Formula	Symmetry	Case	Functional	Result	experimental value
Rh6MgAs4	#187	-	PBE	ρ 9.17 g cm⁻³; energy relative to competing phases 9 meV/atom; cohesion energy 4.86 eV atom⁻¹; N(EF) 0.53 per eV per atom	-
BaNH	Pnma	-	HSE06	calculated energy band gap 2.5 eV	-
Os3Au/Os(0001) at −1.5% strain, 25 °C, 10000 Pa	-	-	RPBE	lowest energy of exchange with the subsurface layer 2.37 eV; O + H activation energy Ea 1.65 eV; OH + H activation energy (Ea) 0.93 eV	-
BiSr2F	#14	H interstitial	the study of a defect (r²SCAN, against HSE06's band edges)	mid-gap defect formation energy in the most favourable chemical-potential limit 1.18 eV; ΔE_form(H_i, q = +1, EF = E_VBM) for a H2 gas reservoir 0.76 eV	-
Pt2Ir2OsNi3	#129	-	r2SCAN	formation energy per atom -0.1 eV atom⁻¹	-
RbIO3	I-43m	-	r2SCAN	volume 19 Å³ per atom	RbIO3 (Pm-3m): volume = 18.47 Å³/atom (diffraction)
Ni2InGa2	P-3m1	-	r2SCAN	formation energy per atom -0.3 eV atom⁻¹	-
aluminum arsenate	#65	-	r2SCAN	formation energy per atom -2.2 eV atom⁻¹	AlAsO4 (P3121): formation enthalpy = -1431.1 kJ/mol (298.15 K)
boron monoselenide	#160	-	r²SCAN+rVV10	calculated difference between the minimum direct gap and the fundamental band gap of the freestanding monolayer 0.63 eV; depth of the highest occupied state below the vacuum level in an isolated layer 5.88 eV; work function difference ΔΦ between the two faces of a free-standing layer 0.00 eV; calculated band gap increase from bulk to freestanding monolayer 0.93 eV; areal magnetization of an isolated monolayer 0 μB per nm²	-
Be2Zr (11-22) surface	#191	-	r2SCAN	γ_surf 2.2 J/m²	-
GaTeBr	#58	-	r²SCAN+D4	net magnetization 0.0 μB per atom	-
OsLa2SiAs	#12	-	r2SCAN	ρ 8.09 g cm⁻³; energy relative to competing phases 198 meV/atom; cohesion energy 5.67 eV atom⁻¹; N(EF) 0.52 per eV per atom	-
CrGeTe2	#123	-	r²SCAN+rVV10	volume 25 Å³ per atom	-
B2 rhodium aluminide (110) surface	-	-	r2SCAN	γ_surf 2.0 J/m²	-
ZnPd2Ba2	#15	-	r2SCAN	volume 26 Å³ per atom	-
RhGaCl6	#34	spin-unpolarized	r2SCAN	ρ 3.66 g cm⁻³; cohesion energy 3.04 eV atom⁻¹	-